r2SCAN run on Sc8Bi3SbS4 in No. 42 finished: density = 5.727 g/cm³, mean distance to the nearest neighbour = 2.725 Å, lattice constant a = 7.852 Å, lattice constant b = 13.12 Å, lattice constant c = 13.93 Å, mean distance from Sb to its 6 nearest neighbours = 2.931 Å
r²SCAN+D3(BJ)-ATM run on RbGaPH in No. 156 finished: computed widest gap near the Fermi level = 2.159 eV, computed gap between filled and empty levels = 2.159 eV
HSE06 run on 6H-ZnS in No. 186, B substituting for Zn (site 2 of 3), on 1 of 18 sublattice sites (remark: doubtful) finished: net spin moment of the cell = 0.499 μB, largest spin moment on one atom = 0.066 μB
r2SCAN run on SrB6 in Pm-3m, (110) surface, 8.9 Å film finished: computed band gap = 0.00 eV; vs experiment: bulk SrB6 (cubic hexaboride (CaB6 type), Pm-3m): band gap 1.0 eV (20 K, ARPES)
HSE06 run on ordered Hf0.75Ti0.25O2 in No. 215, neutral O self-interstitial, periodic cell with 24 atoms finished: computed widest gap near the Fermi level = 4.922 eV, computed gap between filled and empty levels = 4.922 eV
PBEsol run on Fe3Si in Fm-3m, Zr substituting for Fe (next to 4 Fe and 4 Si), 1 in 24 finished: substitution energy = 1.31 eV
SevenNet-0 (machine-learned potential) run on intermetallic Au3Zn in No. 187 finished: bulk modulus = 124 GPa
r²SCAN+SOC run on Ti2AlN in P63/mmc, Mg substituting for Al, 1 in 8 finished: substitution energy = 1.19 eV
r2SCAN run on hafnium molybdenum nitride (HfMoN) in No. 129, (100) facet, 9.5-Å-thick slab finished: density of states within about 0.2 eV of the Fermi level = 0.555 states/eV per atom
PBEsol run on intermetallic Sr4AuGa in No. 123, (110) facet, 10.9-Å-thick slab finished: work function = 2.69 eV
r2SCAN run on LaRhGa6 in P4/mmm, neutral Ar interstitial, 32-atom cell finished: density of states within about 0.4 eV of the Fermi level = 0.298 states/eV per atom
PBEsol+D3(BJ) run on Ga6Al9As2P10Sb3 in No. 1, widely separated impurity pair finished: computed widest gap near the Fermi level = 0.790 eV, computed gap between filled and empty levels = 0.790 eV